With GGA-PBEsol, we obtain for the (110) surface of SnS2 (tin(IV) sulfide) [I-42d] (10.2 Å thick film) an electron affinity of 4.96 eV. When SnS2 (P-3m1) is measured, the electron affinity is 4.16 eV (single crystal, 300 K, slight surface contamination, possible band bending, XPS and IPES). Calculations on a sheet of Sb4S3Te3 [Cm] (1 layer) with HSE06@PBE (remark: doubtful) yield an electron affinity of 3.94 eV. Calculations on the (101) surface of PtS (platinum monosulfide) [P4_2/mmc] (9.0 Å thick film) with r2SCAN meta-GGA yield an electron affinity of 5.07 eV. Calculations on a (001)-oriented Al4SiO8 surface [C2/m] (14.8 Å thick film) with RPBE yield an electron affinity of 3.69 eV. With GGA-PBEsol, we obtain for a nanosheet of Sb4Se5S an electron affinity of 4.68 eV. With PBE+D4, we obtain for the (111) surface of cubic SrF2 [Fm-3m] (13.3 Å film) an electron affinity of 1.24 eV. Calculations on a nanosheet of AlSe (aluminum monoselenide) [C2/m] (number of layers: 5) with rev-vdW-DF2 yield an electron affinity of 3.80 eV. Calculations on a (110) thin film of InP (indium(III) phosphide) (t ≈ 8 Å, outermost P atoms replaced with Bi) with r2SCAN+D3(BJ) yield an electron affinity of 3.39 eV. With r2SCAN meta-GGA, we obtain for a (110)-oriented VFeSb surface [F-43m] (10.1 Å thick film) (remark: doubtful) an electron affinity of 4.27 eV. With PBEsol+D3, we obtain for a nanosheet of Ga4Te2SeS (remark: doubtful) an electron affinity of 4.08 eV. With PBE+D3(BJ), we obtain for a (110) film of InSb (about 12 Å thick) an electron affinity of 3.70 eV. Calculations on the (010) surface of baddeleyite (zirconium dioxide) (7.8 Å thick film) with DFT-LDA yield an electron affinity of 1.80 eV. Experimentally, ZrO2 (phase not stated) has an electron affinity of 2.5 eV. Calculations on a nanosheet of CdCl2 (cadmium(II) chloride) [R-3m] (number of layers: 3) with PBE0@PBE yield an electron affinity of 3.62 eV. Calculations on a (100)-oriented Ga3As2Sb surface [C2] (6.2 Å thick film) with HSE06@PBE yield an electron affinity of 4.58 eV. With PBE0@PBE, we obtain for a nanosheet of BiSbI6 [P312] (1 layer thick) an electron affinity of 3.38 eV. Calculations on a (11-20)-oriented Ca3SSe2 surface [P-6m2] (4.1 Å thick film) with HSE06@PBE yield an electron affinity of 2.44 eV. Calculations on a (11-20)-oriented InGaSb2 surface [P3m1] (8.9 Å thick film) with GGA-PBEsol yield an electron affinity of 3.87 eV. With HSEsol, we obtain for the (001) surface of ZrTiO4 [P2/c] (7.7 Å film) an electron affinity of 3.32 eV. With r2SCAN meta-GGA, we obtain for the (11-20) surface of CaSiGe [R3m] (9.7 Å film) an electron affinity of 3.15 eV. With HSE06@PBE, we obtain for a (001)-oriented scheelite-type PWO surface (9.2 Å thick film) an electron affinity of 3.46 eV. With PBE0@PBE, we obtain for a (11-20)-oriented CuPt-ordered In2PAs surface (6.3 Å thick film) an electron affinity of 4.06 eV. Calculations on a (110) thin film of ScAlN2 (thickness ≈ 8 Å, indexed as {100} in the underlying cubic cell, Y substituted for the outermost Sc) with DFT-LDA yield an electron affinity of 1.94 eV. Calculations on a (110) thin film of PbSe (lead(II) selenide) (slab thickness of about 13 Å) with DFT-LDA yield an electron affinity of 4.19 eV. Calculations on a (001)-oriented rutile vanadium dioxide surface (4.3 Å thick film) with r2SCAN meta-GGA yield an electron affinity of 5.14 eV. Calculations on a nanosheet of WMoSe4 [Pmma] (number of layers: 4) with optB88-vdW yield an electron affinity of 4.20 eV. Calculations on the (110) surface of thortveitite (Sc2Si2O7) [C2/m] (15.4 Å film) with GGA-PBE yield an electron affinity of 3.20 eV. Calculations on a nanosheet of ZrSn2S6 [C2/m] (1 layer thick) with HSE06@PBE yield an electron affinity of 5.30 eV. With GGA-PBEsol, we obtain for the (11-20) surface of Al2B3As5 [R3m] (5.4 Å film) an electron affinity of 4.47 eV. With WC, we obtain for a (11-20)-oriented wurtzite boron nitride surface (11.5 Å thick film) an electron affinity of 2.80 eV. Measurements on BN (cubic, F-43m) find an electron affinity of -0.3 eV. With GGA-PBEsol, we obtain for a (100)-oriented Sn2GeSiO8 surface [Cmm2] (9.6 Å thick film) an electron affinity of 6.13 eV. Calculations on a nanosheet of Zr2N2ClBr [R3m] (1 layer thick) with PBE+D3(BJ) (remark: doubtful) yield an electron affinity of 4.54 eV. Calculations on a (10-10)-oriented wurtzite gallium(III) nitride surface (11.2 Å thick film) with LAK yield an electron affinity of 3.95 eV. Measurements on the (10-10) surface of GaN (P63mc) find an electron affinity of 4.06 eV ((10-10) face, scanning tunnelling spectroscopy in vacuum).